| crystal | symmetry | case | functional | remark | highest optical phonon frequency at Γ [cm⁻¹] | experiment |
|---|---|---|---|---|---|---|
| Ba2BiTaO6 | #38 | - | MACE-MPA-0 (machine-learned potential) | without LO-TO splitting | 748 | - |
| YSc2In2N5 | #44 | under biaxial strain of -1% in the (001) plane | LDA | without LO-TO splitting | 613 | - |
| LuH3O3 | #173 | - | GGA-PBEsol | without LO-TO splitting | 3605 | - |
| Bi2O2Se | #139 | uniaxial strain ε = +0.75% along [001] | PET-OMat-S (machine-learned potential) | without LO-TO splitting | 414 | - |
| HfZr2NbO8 | Pmm2 | - | PET-OMat-S (machine-learned potential) | without LO-TO splitting | 656 | - |
| HfMoN2 | P-6 | - | PET-OMat-S (machine-learned potential) | without LO-TO splitting | 672 | - |
| In2PSb | #156 | with the lattice vectors of In2PAs | GGA-PBE | without LO-TO splitting | 321 | - |
| GeSi5 | #119 | under 4 GPa pressure | PET-OMAD-S (machine-learned potential) | without LO-TO splitting | 517 | - |
| TaP | #187 | - | PET-MAD-S 1.6 (machine-learned potential) | without LO-TO splitting | 357 | TaP (I41md): highest zone-centre phonon 411 cm⁻¹ (single crystal, Raman at room temperature) |
| Ga3AlP4 | #156 | with the lattice vectors of Ga3AlAs4 | r²SCAN | without LO-TO splitting | 396 | - |
| Rb2AuCuO2 | C2/m | - | GGA-PBEsol | without LO-TO splitting | 607 | - |
| LiLaMgP2 | #47 | - | SevenNet-0 (machine-learned potential) | doubtful: it relaxed to a cell whose proportions differ from the given one's by over 8%; without LO-TO splitting | 355 | - |
| Mg2CuPAs | P3m1 | - | PET-OMAD-S (machine-learned potential) | without LO-TO splitting | 368 | - |
| AlBN2 | #160 | (0001) biaxial strain, ε∥ = +1%, ε⊥ = 0 | PET-MAD-S 1.6 (machine-learned potential) | without LO-TO splitting | 1039 | - |
| BaSrFeH6 | #216 | with the lattice vectors of BaCaFeH6 | GGA-PBEsol | without LO-TO splitting | 1663 | - |
| InS | #160 | with the lattice vectors of InSe | r2SCAN+rVV10 | without LO-TO splitting | 267 | unstrained InS (Pnnm): highest zone-centre phonon 317.6 cm⁻¹ (single crystal, 300 K, Raman scattering) |
| Sc3Ga5BAl3N12 | #157 | under biaxial strain of -2% in the (10-10) plane | GGA-PBEsol | without LO-TO splitting | 827 | - |
| LiBiHfTiO6 | F-43m | - | MACE-MPA-0+D3(BJ) (machine-learned potential) | without LO-TO splitting | 891 | - |
| Ga3P2As | #156 | uniaxial strain ε = +2.25% along [0001] | GFN1-xTB (tight binding) | without LO-TO splitting | 311 | - |
| Pb2GeSiO8 | #82 | - | SevenNet-l3i5 (machine-learned potential) | without LO-TO splitting | 807 | - |
| cubic Laves phase LaAl2 | - | under 3 GPa pressure | r²SCAN | without LO-TO splitting | 338 | - |
| Ti | #191 | under biaxial strain of +3% in the (10-10) plane | MEAM (force field) | without LO-TO splitting | 207 | - |
| La2AlLuO6 | #6 | - | SevenNet-0 (machine-learned potential) | without LO-TO splitting | 703 | - |
| Sn4ZnO5 | R-3m | - | SevenNet-0 (machine-learned potential) | without LO-TO splitting | 394 | - |